HSE06+D3 gives SbScTe3 [R3m, #160] a calculated minimum direct band gap of 0.76 eV, a calculated Eg^SOC of 0.13 eV, a ρ of 6.31 g/cm^3 and a decomposition energy (negative if stable) of 13 meV/atom. DFT-HSE06 gives InSb (indium monoantimonide) a calculated minimum direct band gap of 0.29 eV, a ρ of 5.60 g/cm^3 and a decomposition energy (negative if stable) of -224 meV/atom. Experiment gives it a band gap of 0.24 eV (zinc blende) and a density of 5.775 g/cm³ (298 K). DFT-HSE06 predicts that Cl3HgRb [Pnma, #62] has a calculated minimum direct band gap of 4.19 eV. r2SCANh gives BiLa3O7 [Cmcm, #63] a calculated minimum direct band gap of 2.98 eV, a calculated Eg^SOC of 2.74 eV, a ρ of 7.01 g/cm^3 and a decomposition energy (negative if stable) of -59 meV/atom.